[PBEsol] ScZn₂Te₃F (P6̄m2, no. 187): atomic volume = 20.6 Å³/atom
[HSE06@PBE] ZrGe₃O₈ (C222, no. 21), (001) biaxial strain, ε_∥ = +1%, ε_⊥ = 0: calculated lowest direct band-gap energy E_dir = 3.758 eV
[PBE+D3(BJ)] beta-BiI: m_e* = 0.15 m_e [lab value: electron mass 0.15 m_e (2.6e+18 carriers per cm³, in the basal plane, Shubnikov-de Haas cyclotron mass)]
[r²SCAN] HfTiSe₂Te₂, ultrathin sheet (remark: doubtful): electronic DOS in a window of about ±0.2 eV centered on the Fermi energy = 0.225 states/eV per atom
[SevenNet-0 (machine-learned potential)] Bi₂Sc₄InGaN₈ (Cmmm, no. 65): Hill shear modulus = 84.40 GPa, Hill Young's modulus E_H = 219.6 GPa
[LDA] SnPtSe₄, ultrathin sheet: E_vac − E_VBM = 5.71 eV
[r²SCAN] TiO₂-II (Pbcn, no. 60), ε_[001] = -0.5%, uniaxial: energy relative to the unstrained structure = 0.217 meV atom⁻¹, uniaxial stress σ (positive in tension) = -1.400 GPa
[PET-OMat-S (machine-learned potential)] Ir₄GeSi (P6̄m2, no. 187): minimum optical phonon frequency ω_min at the Γ point (imaginary modes negative) = -117.2 cm-1
[MACE-MPA-0 (machine-learned potential)] AgTiCo₆C₂ (P4/mmm, no. 123): elastic constant C44 = 68.40 GPa
[PBE+D4] RbF (Fm3̄m, no. 225): Hill shear modulus = 13.71 GPa, Hill Young's modulus E_H = 35.08 GPa, elastic constant C11 = 54.57 GPa, elastic constant C12 = 12.37 GPa, elastic constant C44 = 10.21 GPa [lab value: shear modulus 12.7 GPa, Young's modulus 33.35 GPa (NaCl structure, polycrystal, 298 K, Voigt-Reuss-Hill average of single-crystal constants, from single-crystal elastic constants), C11 55.25 GPa (300 K), C12 14 GPa (NaCl type, single crystal, 298 K), C44 9.1 GPa (rock salt, single crystal)]
[r²SCAN+D4] trigonal Se (remark: doubtful: it relaxed to a cell whose proportions differ from the given one's by over 8%): atomic volume = 27.3 Å³/atom [lab value: volume 26.10 Å³/atom (diffraction)]
[PBEsol] wurtzite CuCl (P6₃mc, no. 186): incompressibility = 62 GPa [lab value: CuCl (F-43m): bulk modulus 38.1 GPa (powder, high-pressure neutron diffraction)]